[RPBE] Y3Fe5O12 [Ia-3d]: calculated band-gap energy = 0.83 eV [measured: band gap 2.8 eV]
[PBE0] ZrSnS3 [Pnma, no. 62]: calculated band-gap energy = 2.39 eV [measured: band gap 1.21 eV (powder, optical measurement)]
[r²SCAN] rhombohedral CsGeI3: calculated band-gap energy = 1.15 eV [measured: band gap 1.63 eV]
[HSEsol] corundum-type Mg4Ta2O9: calculated band-gap energy = 6.01 eV
[mTASK] rocksalt DyAs, at the r2SCAN geometry (remark: 4f levels left out): calculated band-gap energy = 0.00 eV
[PBE0] alpha-MoO3 [Pnma, no. 62], structure from r2SCAN with the rVV10 vdW correction (remark: it relaxed far from the starting structure): calculated band-gap energy = 4.03 eV [measured: band gap 2.8 eV (powder, diffuse reflectance)]
[PBE0] ferruccite (NaBF4) [Cmcm]: calculated band-gap energy = 11.05 eV
[HSE06] beryllonite (NaBePO4): calculated band-gap energy = 7.59 eV